First-principles data

Ca6C9H9Br10Cl2 in P-3 was studied in r2SCAN, where its E_form equals -1.24 eV/atom.
A (001)-oriented surface of FeSb8(BF4)7F36 in Pm was studied in r2SCAN+rVV10, where its surface formation energy equals 0.18 J m⁻².
Y3Au3Sb4 in I-43d was studied in HSE06, where its computed minimum direct band gap equals 1.10 eV and its computed band gap with SOC equals 0.89 eV.
BiZnO2Cl in P4mm was studied in HSE06, where its computed minimum direct band gap equals 4.16 eV.
Within r2SCAN, PdGa in P213 is found to have an E_form of -0.66 eV/atom. Measurements on it find a formation enthalpy of -143 kJ/mol (give or take 0.024, by high-temperature direct synthesis calorimetry).
A (100)-oriented surface of Mn2Rh3Bi in P4/nmm was studied in r2SCAN, where its surface formation energy equals 1.34 J m⁻².
Within r2SCAN, a (116)-oriented surface of La2CoO4 in I4/mmm is found to have a surface formation energy of 0.86 J m⁻².
Ba22PbHgW8O48 in P-1 was studied in r2SCANh, where its computed minimum direct band gap equals 3.57 eV, its computed band gap with SOC equals 3.49 eV, its density equals 7.26 g/cm³ and its energy above the convex hull of competing phases equals 41 meV atom⁻¹.
Within PBEsol, Ba2ZnHfGeO3 in P4/nmm is found to have an atomic volume of 17.6 Å³ per atom.
Within r2SCAN+rVV10, a (100)-oriented surface of Pd9As8 in Fm-3m is found to have a surface formation energy of 1.09 J m⁻².
Within r2SCAN+rVV10, CuPt-ordered InGaP2 in R3m is found to have an atomic volume of 22.8 Å³ per atom.
Within PBEsol, Mo2Si in P4/nmm is found to have an elastic shear modulus of 141 GPa and a Young's modulus of 357 GPa.
RbY3(CN2)5 in C2/c was studied in r2SCAN, where its atomic volume equals 16.5 Å³ per atom.
Within r2SCAN, LiRh3O6 in C2/m is found to have a density of 6.00 g/cm³, an energy above the convex hull of competing phases of 109 meV atom⁻¹, a cohesion energy of 4.54 eV/atom and a DOS at E_F of 0.57 per eV per atom.
Within r2SCAN, Zr3As3Te in I-43m is found to have a compression modulus of 82 GPa.
Within r2SCAN, ordered Ta1.5Nb0.5Ni in Cmmm is found to have an atomic volume of 15.5 Å³ per atom.